How well do first-principles methods describe TlAgV2O6 (C2/c)?

Volume: calculated: r²SCAN 15.53 Å³/atom; HSE 16.31 Å³/atom; PBE+U 16.71 Å³/atom; GGA-PBE 16.59 Å³/atom | expt.: 15.63 Å³/atom (diffraction)